crystal & symmetry & system & functional & remark & result & lab value \\
\hline
WPd2 & Immm & +2% biaxial strain in the (001) plane & PET-MAD-S 1.6 (machine-learned potential) & without LO-TO splitting & maximum zone-center phonon frequency (no LO-TO splitting) 227 cm-1 & - \\
NbHf2SiC4 & P3m1 & - & r2SCAN & - & near-Fermi-level density of states (DOS, window half-width ≈ 0.2 eV) 0.407 states/eV per atom & - \\
intermetallic Mg2LuAg & F-43m & - & PBEsol & - & near-Fermi-level density of states (DOS, window half-width ≈ 0.2 eV) 0.595 states/eV per atom; average electron speed at the Fermi level 4.915 10⁵ m/s; G_H 25.77 GPa; E_Hill 67.50 GPa; single-crystal elastic constant C11 73.65 GPa; single-crystal elastic constant C12 51.83 GPa & - \\
SrCaZnTeO6 & Cm & - & HSE06 & - & enthalpy of formation -2.04 eV per atom & - \\
MgIrZn & Amm2 & - & r2SCAN & - & total EPC strength λ 0.196; average distance an electron travels between collisions at 300 K 18.02 nm & - \\
intermetallic TaMoW2 & Fm-3m & - & LDA & doubtful & average electron speed at the Fermi level 8.100 10⁵ m/s & - \\
intermetallic MgIrZn2 & I-4m2 & - & PET-OMat-S (machine-learned potential) & - & bulk modulus B_0 121 GPa & - \\
potassium copper vanadium oxide (KCu2VO4) & I-42m & - & PBEsol & without LO-TO splitting & maximum zone-center phonon frequency (no LO-TO splitting) 716 cm-1 & - \\
orthorhombic perovskite InYO3 & - & - & PBEsol & - & cell volume per atom 12.8 Å3/atom & InYO3 (P63cm): volume = 13.86 Å³/atom (diffraction) \\
intermetallic LaZrPd2 & P4/mmm & - & r2SCAN+SOC & - & enthalpy of formation -0.68 eV per atom & - \\
barium gold arsenide (Ba2AuAs) & R-3m & - & HSE06 & - & electron effective mass m* 0.30 m_e & - \\
Sc2H2IBr3 & P3m1 & - & rVV10 & without LO-TO splitting & maximum zone-center phonon frequency (no LO-TO splitting) 949 cm-1 & - \\
barium cerium selenide (BaCe2Se3) & P-3m1 & - & MACE-MPA-0 (machine-learned potential) & - & cell volume per atom 29.5 Å3/atom & - \\
lanthanum lutetium aluminum oxide (La2LuAlO6) & R-3 & - & PET-OMat-S (machine-learned potential) & - & G_H 64.66 GPa; E_Hill 170.3 GPa; single-crystal elastic constant C11 271.0 GPa; single-crystal elastic constant C12 114.5 GPa; single-crystal elastic constant C13 91.90 GPa; single-crystal elastic constant C33 256.7 GPa & - \\
In3AlP4 & R3m & +0.75% shear strain between [11-20] and [0001] & DD-PBE0 & - & theoretical band gap 1.73 eV & In3AlP4 (alloy, P63mc): band gap = 2.05 eV (nanostructure, 300 K, cathodoluminescence) \\
Ag2CdGeS4 & I-42m & on the lattice of Ag2CdSnS4 & HSE06 & - & theoretical minimum direct energy gap 1.587 eV & unstrained Ag2CdGeS4 (Pna21): optical gap = 2.32 eV (at an unstated temperature, by diffuse reflectance spectroscopy) \\
LaScInN3 & P2/m & on the lattice of YScInN3 & HSE06 & - & mean distance to the closest neighbouring atom 2.285 Å; average La-site bond length (6 nearest neighbors) 2.394 Å & - \\
Sn2CuIn & P4/mmm & - & vdW-DF-cx & doubtful & average electron speed at the Fermi level 10.12 10⁵ m/s & - \\
calcium mercury fluoride (CaHgF4) & P4/mmm & - & r2SCAN & - & strong-absorption onset (α = 10 μm⁻¹) 4.541 eV; reflectivity at 589 nm 6.087 %; refractive index at 589 nm 1.655; imaginary part of the refractive index at 589 nm 0.000; refractive index at 193 nm 1.657 & - \\
rubidium technetium fluoride (RbTcF6) & Fm-3m & - & AM05 & - & minimum optical phonon frequency ω_min at the Γ point (imaginary modes negative) -35.53 cm-1 & - \\
ZnRb2GeSe4 & I-42m & (100) plane strained biaxially by -3% & r2SCAN & - & cell volume per atom 27.3 Å3/atom & - \\
intermetallic BaCuZnIn & R3m & - & HSE06 & - & cell volume per atom 27.1 Å3/atom & - \\
AlAgGeS4 & I-4 & - & PET-OMAD-S (machine-learned potential) & - & minimum optical phonon frequency ω_min at the Γ point (imaginary modes negative) 61.44 cm-1 & - \\
yttrium scandium antimonide (YScSb) & P4/nmm & - & HSEsol & - & cell volume per atom 24.8 Å3/atom & - \\